Computed values

[LDA (VWN)] WS₂, sheet: calculated energy band gap = 1.90 eV
[DFT-PBEsol] Co₂NiCu [P2/m, #10]: electronic density of states near the Fermi level (within about 0.4 eV) = 1.201 states/eV per atom, DOS spin polarization near E_F = -65.67 %, largest single-site spin moment (m_max) = 1.605 Bohr magnetons
[DFT (LDA)] Hf₂CN [R3̄m, #166]: electronic density of states near the Fermi level (within about 0.4 eV) = 0.241 states/eV per atom
[DFT-PBEsol] CdZnS2 [P3m1]: calculated energy band gap = 1.32 eV
[DFT-PBEsol] SnSi2Ge3 [Imm2]: E_f = 0.04 eV per atom
[DFT (LDA)] NiRuSi₄ [P4/mmm, #123], 1/1 SL: electronic density of states near the Fermi level (within about 0.4 eV) = 0.350 states/eV per atom
[DFT-PBEsol] cubic perovskite SrZrO₃: cell volume per atom = 14.1 Å3/atom; vs measured: SrZrO3 (Pnma): volume 13.79 Å³/atom (diffraction)
[rev-vdW-DF2] Y2Ir2MgAl [Pmma], 1 + 1 superlattice: electronic density of states near the Fermi level (within about 0.4 eV) = 0.621 states/eV per atom
[PET-OMat-S+D3(BJ) (machine-learned potential)] In₃GaTeSeS₂ [P3m1, #156], 2/2 SL: E_f = -0.48 eV per atom
[DFT-PBE] SrPdPt [P-4m2], 2 + 2 superlattice: calculated energy band gap = 0.00 eV
[MS2] In [P63/mmc]: electronic density of states near the Fermi level (within about 0.4 eV) = 0.468 states/eV per atom
[PET-OMat-S (machine-learned potential)] HfVO₄ [P4̄2₁m, #113], 2/2 SL: B_0 = 214 GPa
[PBE+D3(BJ)] WMoSe₄ [P6̄m2, #187]: effective mass of electrons = 0.49 m₀
[WC] Mn2Pt3Ni3 [Pmmm] (remark: doubtful: it includes the strain energy of another functional's geometry): E_f = -0.22 eV per atom
[DFT-PBE] Ni2BC [Pmma], 1 + 1 superlattice: electronic density of states near the Fermi level (within about 0.4 eV) = 0.436 states/eV per atom
[PBE+D3(BJ)] NaInI₄ [P3m1, #156]: cell volume per atom = 34.7 Å3/atom; vs measured: NaInI4 (P21/c): volume 42.34 Å³/atom (diffraction)
[MACE-MPA-0 (machine-learned potential)] PtNiGeSi [Pm]: E_f = -0.49 eV per atom
[DFT-PBE] PtSeTe, sheet, parallel bilayer, Te-on-Se stacking (remark: doubtful): IP = 5.52 eV
[DFT-r2SCAN] C15 HfNi₂ (remark: doubtful: it includes the strain energy of another functional's geometry): E_f = -0.46 eV per atom
[PBE+D3(BJ)] CuInI4 [P3m1]: cell volume per atom = 31.5 Å3/atom
[DFT (LDA)] Hf₃Zr₃C₂N₂ [Pm, #6], 2/2 SL: electronic density of states near the Fermi level (within about 0.4 eV) = 0.519 states/eV per atom
[PET-MAD-S 1.6 (machine-learned potential)] fluorite-type BaCl₂: B_0 = 31 GPa; vs measured: BaCl2 (Pnma): bulk modulus 47.2 GPa
[DFT (LDA)] BiSbSe₂Te, sheet (remark: doubtful: it includes the strain energy of another functional's geometry): E_f = -0.16 eV per atom
[rev-vdW-DF2] MgSiS₃, sheet, 180°-twisted bilayer, S-on-S stacking (remark: doubtful): work function Φ = 5.16 eV
[DFT-PBE] half-Heusler TiNiSn [F-43m]: E_f = -0.55 eV per atom
[DFT-r2SCAN] Ga₂PSb [R3m, #160]: electronic density of states near the Fermi level (within about 0.4 eV) = 0.043 states/eV per atom
[r²SCAN+D3(BJ)] Bi₂Te₂S, sheet, parallel bilayer, Te-on-S stacking: IP = 5.42 eV
[DFT-PBE] SrPd₂AsSb [I4mm, #107]: cell volume per atom = 22.4 Å3/atom
[optB88-vdW] Ni2SnBi [P-6m2], 1 + 1 superlattice: calculated energy band gap = 0.00 eV
[DFT (LDA)] InSc2AlO6 [R3]: cell volume per atom = 10.8 Å3/atom
[DFT-PBEsol] wurtzite GaAs [P6₃mc, #186]: effective mass of electrons = 0.03 m₀; vs measured: GaAs (zincblende, F-43m): electron mass 0.068 m_e (300 K)
[MS2] HfTiO₄ [I4̄m2, #119], 1/1 SL: calculated energy band gap = 2.62 eV; vs measured: HfTiO4 (orthorhombic, Pbcn): optical gap 3.42 eV (film, as deposited, indirect allowed transition, XPS Hf:Ti 0.48:0.52, optical absorption)